First-principles data

compound, symmetry, system, observed, functional, remark, result
beta-Fe2PO5, I41/amd, "+2% biaxial strain in the (001) plane, other dimensions held", -, PBEsol, -, mean distance to the nearest neighbour 1.744 Å; shortest distance from P to its first shell of neighbours 1.551 Å; longest distance from P to its first shell of neighbours 1.552 Å
L12 scandium trialuminide, -, -1.5% biaxial strain in the (001) plane, -, PET-OMat-S (machine-learned potential), without LO-TO splitting, highest zone-center phonon frequency 347 cm⁻¹
zirconium ditelluride (ZrTe₂), -, nanosheet, -, PBEsol, -, mean distance to the nearest neighbour 2.877 Å; height between the outermost atoms 3.630 Å; lattice constant a 3.866 Å; mean distance from the Te site to its 3 nearest neighbours 2.877 Å
InGa3Se4, P3m1, -, -, PBE+D3(BJ), -, density 5.187 g/cm³; mean distance to the nearest neighbour 2.512 Å; lattice constant a 3.826 Å; lattice constant c 16.16 Å; mean distance from the Se site to its 3 nearest neighbours 2.524 Å
ordered RuCl₁.₅Br₁.₅, Amm2, -, -, r2SCAN+rVV10, -, density of states within about 0.2 eV of the Fermi level 0.714 states/eV per atom
TiMg₄SiO₈, P3m1, -, -, TPSS, -, calculated smallest direct gap 4.755 eV
InGa2P3, Imm2, -, -, PBE, -, lattice constant a 3.991 Å; lattice constant b 11.99 Å; lattice constant c 5.666 Å; density 4.254 g/cm³; mean distance to the nearest neighbour 2.412 Å
Cd₂ZnF₂Br₄, Pmmm, -, -, PBEsol, -, formation energy -1.24 eV per atom
CoVSi, P6̄2m, -, -, PET-OMat-S (machine-learned potential), -, elastic constant C44 130.3 GPa; Poisson's ratio (Hill average) 0.282; longitudinal speed of sound in a polycrystal 7.187 km/s; transverse speed of sound in a polycrystal 3.963 km/s; elastic Debye temperature 572.6 K
antiperovskite Li3OBr, Pm-3m, -, volume 13.35 Å³/atom (diffraction), SevenNet-0 (machine-learned potential), -, volume 12.8 Å³ per atom
AlIn₃Sc₂N₆, Amm2, -, -, r2SCAN, -, mean electron effective mass 0.20 electron masses
LiNa₂SbO₄, P6̄m2, +1% biaxial strain in the (0001) plane, -, HSE03, -, calculated band gap 0.00 eV